Simulation summary

At the PET-OMAD-S (machine-learned potential) level, a (110) slab of diamond (C) (H-passivated thin film, t = 16.4 Å) shows a surface energy relative to the bulk and H2 molecules of -0.866 J/m².

Experiment gives SSeW (alloy, P63/mmc) an optical gap of 1.77 eV (1 layer, micro-photoluminescence peak). According to PBE0@PBE, a two-dimensional crystal of 2H-SSeW (thickness of 3 layers) has a computed smallest direct gap of 1.732 eV.

According to PBE, the Cu2La (11-20) surface (P6/mmm) (4.3-Å-thick slab) has a surface energy of 1.35 J/m2.

According to rev-vdW-DF2, Cl4FeMn (C2/m) has a mean spacing of the layers of 5.807 Å.

At the PBE level, a sheet of CoCl2 shows an ionization energy of 6.31 eV.

At the PET-MAD-S 1.6 (machine-learned potential) level, a neutral vacancy on the Os sublattice (V_Os) in B2 OsTi (32-site supercell, μ_Os at the Os-rich limit) shows a formation energy of 2.45 eV.

At the PBEsol level, a neutral C antisite on the N site (C_N) in CNNbTi (R3m) (28 atoms per supercell) shows a density of states within about 0.4 eV of the Fermi level of 0.335 states/eV per atom.

According to LDA, a neutral vacancy on the Sn sublattice (V_Sn) in Li2N2Sn (P-3m1) (45 atoms per supercell) (remark: doubtful: the moment doesn't fit the electron count, so bands are partly filled on this k-mesh) has a net spin moment of the cell of 3.44 μB and a largest spin moment on one atom of 0.332 μB.

According to PBE, the (100) surface of GaAl2As3 (Imm2) (12.1 Å film) has an electron affinity of 4.14 eV.

At the PBE+D3(BJ) level, a sheet of Pt2STe (R3m) (3 layers) (remark: doubtful) shows a work function of 4.53 eV.

At the r2SCAN level, the MnW (010) surface (Cmm2) (8.5-Å-thick slab) (remark: doubtful: it includes the strain energy of another functional's geometry) shows a surface energy of 2.78 J/m2.

According to PBEsol, the GeSiZr (110) surface (F222) (8.9-Å-thick slab) has a mean distance to the nearest neighbour of 2.628 Å, a distance between the film's outermost nuclei of 8.037 Å and a shortest distance between two atoms of 2.538 Å.